r2SCAN gives Zn substituting for Ga (site 2 of 2) in Ga3BP4 [#115] (1 in 12) a substitution energy E_sub of 0.73 eV.
r2SCAN gives Ir2ZnGa (110) [#123] (6.4 Å film) a mean nearest-neighbor separation of 2.555 Å, a film thickness (nucleus to nucleus) of 4.529 Å and a shortest nearest-neighbor distance of 2.497 Å.
r2SCAN predicts that Cd2Zn3SSe4 (100) [#5] (4.6 Å film) has a calculated band gap E_g of 1.64 eV.
HSE06 gives orthorhombic SrSnO3 [Pnma] a calculated largest E_g near the Fermi energy of 3.598 eV and a calculated gap between the highest occupied and lowest unoccupied levels of 3.598 eV. Experiment gives it an optical gap of 4.1 eV (roughly, an indirect gap, at an unstated temperature).
LAK predicts that Ba5SrTa2N6 [#38] (remark: doubtful: it includes the strain energy of another functional's geometry) has an E_f of -0.98 eV/atom.
SCAN+rVV10 predicts that a neutral Y vacancy in YAu2Al2 [I4/mmm] (25-atom cell) has a mean density of states in a window of roughly ±0.4 eV centred on E_F of 0.465 states/eV per atom.
TM gives Nb substituting for Ti in NiAs-type TiSe [#194] (1 in 18) (remark: doubtful: it includes the strain energy of another functional's geometry) a substitution energy E_sub of 0.89 eV.
r2SCAN gives Fe6Ga2Al (100) [#12] (3.9 Å film) (remark: doubtful: the cells may differ in a second way, such as a distortion that only some of them made, so their differences needn't come from the stated change) a net spin moment of 1.87 μ_B/atom.